Al3Ga2RuSc3 (P-62m) / MACE-MPA-0 (machine-learned potential) / formation enthalpy: -0.65 eV/atom
La3Pt7Rh2 (C2/m), neutral Pt monovacancy (VPt) (7-fold site), 36-atom cell, from the pure elements / DFT-HSE06 (remark: doubtful: it includes the strain energy of another functional's geometry) / E_f: 2.64 eV
A15 NiV3, In substitutional on Ni (In_Ni), 1 in 8 / DFT (LDA) / N(E) within ~0.4 eV of E_F: 1.358 states/eV per atom
L12 CrPt3 (Pm-3m) / DFT-PBEsol / length of lattice vector a: 3.862 Å; vs experiment: a = 3.874 Å (quoted Cr-Cr distance along the cube edge)
Sb2Sr2Te, (101) slab, about 12 Å thick (on the ordered crystal's own axes), with As for the outermost Sb / HSEsol+SOC (remark: doubtful: so small a gap may close between the k-points) / theoretical E_g: 0.02 eV
Na4CuAgCl6 (Cmmm) / MACE-MPA-0 (machine-learned potential) / Debye temperature (elastic): 232.8 K
Al4CoCu2 (R-3m), neutral Co-on-Cu antisite (CoCu), 28-atom cell, from the pure elements / SCAN+rVV10 (remark: doubtful: it includes the strain energy of another functional's geometry) / E_f: -0.19 eV
CdMgO2 (Pmmn), (010) face, 4.5 Å film / r²SCAN+D3(BJ) / theoretical E_g: 1.88 eV
Ta2V3W (R-3m) / DFT-r2SCAN / volume: 15.5 Å³ per atom
AsGdOZn (P4/nmm), neutral Zn-on-As antisite (ZnAs), 32-atom cell, from the pure elements / SevenNet-0 (machine-learned potential) / E_f: 1.43 eV
I2S2Ti (C2/m), neutral S monovacancy (VS) (site 1 of 2), 30-atom cell / ωB97X / theoretical max. energy gap near E_F: 6.329 eV / theoretical HOMO-LUMO gap: 6.329 eV
BaCrCuTe3 (P2_1/m), (010) face, 4.2 Å film / optB88-vdW / largest local spin magnetic moment μ_spin: 3.453 μB